Simulation summary

Compound, Space group, Case, Theory, Remark, Result, observed
BaSrPt₂Al₁₂, I4/mmm, -, OFR2, doubtful: it includes the strain energy of another functional's geometry, enthalpy of mixing ΔH_mix from the P4/mmm end members BaPtAl₆ and SrPtAl₆ 0.722 meV/atom, -
CoNiCu₆, P3m1, -, hybrid DFT (HSE06), -, density of electronic states g(E) within roughly 0.2 eV on either side of the Fermi level 0.255 states/eV per atom; near-EF spin polarization -6.18 %; highest spin magnetic moment among all atomic sites 2.113 μ_B, -
TiNb₃C₂N₂, I4/mmm, "neutral interstitial N, 32-atom host supercell", DFT (r2SCAN), -, density of electronic states g(E) within roughly 0.4 eV on either side of the Fermi level 0.364 states/eV per atom, -
Mg₂TaN₃, C2/m, -, PET-MAD-S 1.6 (machine-learned potential), -, formation energy per atom -1.37 eV/atom, -
CrFeAs, P-62m, -, DFT (PBEsol), not the ground state, density of electronic states g(E) within roughly 0.4 eV on either side of the Fermi level 1.055 states/eV per atom; near-EF spin polarization 22.61 %; highest spin magnetic moment among all atomic sites 1.864 μ_B, "ordered moment = 1.38 μB (single crystal, for Cr, 2.5 K, single-crystal neutron diffraction)"
MgBe2P2, P-3m1, "(11-20) surface, 12.7 Å film", DFT (r2SCAN), -, VBM depth below vacuum 4.83 eV, -
Zr₃Ti₃Ge₂P, P-62m, "W at the Ti position, 1 of 9 replaced", TM, doubtful: it includes the strain energy of another functional's geometry, energy of substitution 1.24 eV, -
Lu₂GeSiO₇, Cm, "neutral Cu interstitial defect, 33-atom host supercell", DFT (PBEsol), -, calculated occupied-unoccupied gap 0.067 eV, -
Zn₂SiF₈, C2/m, -, PET-MAD-S 1.6 (machine-learned potential), -, "Hill shear modulus 28.45 GPa; VRH Young's modulus 76.20 GPa; Poisson's ratio νH in the Hill approximation 0.339; speed of sound (longitudinal, polycrystalline) 5.181 km/s; aggregate shear-wave velocity VS 2.555 km/s; Debye temperature derived from elastic moduli 386.7 K", -
Sr2CaAu4Ga3, P-4m2, "neutral Ca interstitial, 30-atom cell", HSE12s, -, density of electronic states g(E) within roughly 0.4 eV on either side of the Fermi level 0.405 states/eV per atom, -
InAl₃PAs₃, R3m, "(11-20) surface plane, t_film = 8.1 Å", HISS, -, calculated bandgap energy 2.18 eV, -
Lu₃In₃Te₅Se, Cm, -, DFT (r2SCAN), -, cell volume per atom 32.5 Å^3/atom, -
Pt2S2SeTe, P2/m, -, r2SCAN+rVV10, -, cell parameter a 6.388 Å; cell parameter along the b axis 3.694 Å; cell parameter along the c axis 10.90 Å, -
Li₂PbO₃, C2/c, "(010) surface plane, t_film = 4.6 Å", DFT (PBEsol), -, VBM depth below vacuum 5.13 eV, -
β′-Mg₉Si₅, -, "Ga at the Si position (site 2 of 3), 1 of 10 replaced", DFT (r2SCAN), -, density of electronic states g(E) within roughly 0.4 eV on either side of the Fermi level 0.197 states/eV per atom, -
FeNiCu2, P4mm, "(110) surface, 5.3 Å film", DFT (LDA), -, magnetic moment 0.86 μ_B/atom, -